Calculated properties

## Zn7Al [P-6m2], Cd substituting for Zn (site 3 of 3), 1 in 21
PBEsol results
substitution energy: 0.35 eV

## BiAuPd₂(110) surface [Fm-3m, No. 225], 4.6 Å slab
HSE06 results
calculated band gap Eg: 0.00 eV

## Ge₁₀Si₅C [Pm, No. 6], point defect P_Ge (site 3 of 10), 1/20 substitution
r2SCAN+SOC results
mean density of states in a window of roughly ±0.4 eV centred on EF: 0.113 states/eV per atom

## Au4AgSn, (010) film, about 13 Å thick (on the ordered crystal's own axes), with Co for the outermost Au
HSE06 results
remark: doubtful
vacuum work function: 4.33 eV

## TiGeO₄, (100)-oriented film, thickness ≈ 9 Å, indices referred to the ordered cell, Sn substituted for the outermost Ti
HSE12s+SOC results
calculated band gap Eg: 3.60 eV

## kotulskite (palladium monotelluride) [P6₃/mmc, No. 194], (11-20) surface, 6.2 Å slab
HSE06 results
calculated band gap Eg: 0.00 eV
measured: bulk PdTe (P63/mmc): band gap = 0 eV (a metal, no gap)

## Au₈Ni₄Ca [C2/m, No. 12], point defect Cu_Au (14-fold site), 1/16 substitution
r2SCAN results
cell parameter a: 10.35 Å
unit cell dimension b: 8.989 Å
lattice parameter c: 5.177 Å
mean dopant-site bond length (CN = 14): 2.928 Å
relative change in mean atomic volume: -1.184 %

## Zn₂Cd₅STe₆ [P1, No. 1], neutral point defect Va_Cd (site 4 of 5), 28-atom cell, μi = μi(pure element)
r2SCAN results
formation energy E_f: 2.80 eV

## AsSe₂ [C2/m, No. 12], 2D sheet, 2 layers thick
r2SCAN+D3(BJ) results
cleaving energy: 0.36 J m⁻²

## Pd4P [I41/a], (001) surface, 8.3 Å film
PBEsol results
vacuum work function: 4.65 eV

## Ti₅Ge₂Si [Fmmm, No. 69], point defect As_Si, 1/4 substitution
PBEsol results
mean density of states in a window of roughly ±0.4 eV centred on EF: 1.024 states/eV per atom

## Ti₂HfSi₂ [P4/mbm, No. 127], neutral point defect Va_Ti, 30-atom cell, μi = μi(pure element)
r2SCAN results
formation energy E_f: 3.76 eV

## Ag₃AsO₄ (trisilver arsenate) [P-43n, No. 218], point defect Pt_Ag, 1/12 substitution
r2SCAN+rVV10 results
mean density of states in a window of roughly ±0.4 eV centred on EF: 0.057 states/eV per atom

## Y2ZrZn3 [P-3m1], neutral Y vacancy, 36-atom cell
r2SCAN results
remark: doubtful: the result may have an error that comes from the set-up or the analysis
mean outward displacement of first-shell atoms from the defect site: -0.259 Å

## Nb₃Ta₁₀(010) surface [P-1, No. 2], 16.2 Å slab
r2SCAN results
vacuum work function: 3.87 eV

## stannite-type SnCdCu₂Te₄, point defect Ca_Cd, 1/4 substitution
HSE06 results
calculated widest band gap in the vicinity of the Fermi level: 0.815 eV
calculated highest occupied to lowest unoccupied eigenvalue gap: 0.815 eV

## CuNi₆Ir [Fmmm, No. 69]
MACE-MPA-0 (machine-learned potential) results
average volume per atom: 11.6 Å^3/atom

## Mg6GaO8 [Fm-3m], neutral Mg vacancy, 30-atom cell, from the pure elements
MACE-MPA-0 (machine-learned potential) results
formation energy E_f: 8.88 eV

## AgAu3Sn2S4Te2 [P1]
PET-OMAD-S+D3(BJ) (machine-learned potential) results
heat of formation: -0.08 eV/atom

## Cd5ZnTe6 [R3], Cl substituting for Te (site 3 of 4), 1 in 12
r2SCAN results
substitution energy: 0.58 eV

## Ga₃PdLa₃Ge₂ [P-62m, No. 189]
r2SCAN results
cell parameter a: 7.332 Å
lattice parameter c: 4.406 Å
volumetric mass density: 7.104 g/cc
mean nearest-neighbour distance: 2.870 Å
minimum interatomic distance: 2.746 Å

## Ni₃NbCa₂As₄ [P-4m2, No. 115], neutral point defect Va_As (site 3 of 3), 30-atom simulation cell
HSE06 results
mean density of states in a window of roughly ±0.4 eV centred on EF: 0.397 states/eV per atom

## Pt₂Ca₂Ge [Fdd2, No. 43]
HSE12s results
mean density of states in a window of roughly ±0.2 eV centred on EF: 0.305 states/eV per atom

## Ti₃Se₄(110) surface [C2/m, No. 12], 16.6 Å slab
r2SCAN results
vacuum work function: 4.56 eV

## RuMo₃C₂N₂ [P-3m1, No. 164], point defect W_Mo (next to 3 C and 3 N), 1/12 substitution
PBEsol results
mean density of states in a window of roughly ±0.4 eV centred on EF: 0.558 states/eV per atom

## Zn₂MgSSe₂ [Cm, No. 8]
PBEsol results
bulk modulus B0: 62 GPa

## AlRuBa₂O₆ [Fm-3m, No. 225]
HSE06 results
remark: not the ground state
average volume per atom: 12.2 Å^3/atom

## Ir2Zn2B [P4/mbm], (100) surface, 8.5 Å film
r2SCAN+SOC results
remark: doubtful: it includes the strain energy of another functional's geometry
surface energy per unit area: 2.46 J m⁻²

## Rh₆Sc₂B [Fm-3m, No. 225], neutral point defect Rh_Sc, 36-atom simulation cell
AM05 results
mean density of states in a window of roughly ±0.4 eV centred on EF: 0.809 states/eV per atom

## Pd₂V₃ [I4/mmm, No. 139], neutral point defect Cᵢ, 25-atom cell, μi = μi(pure element)
r2SCAN+D3(BJ)-ATM results
formation energy E_f: -0.31 eV

## Sn₂Pd₄Ca₃ [C2/m, No. 12], point defect Ga_Sn, 1/8 substitution
HSE06 results
mean density of states in a window of roughly ±0.4 eV centred on EF: 0.356 states/eV per atom

## Pb₂Ru [P4₂/mnm, No. 136]
SOGGA results
mean density of states in a window of roughly ±0.4 eV centred on EF: 0.511 states/eV per atom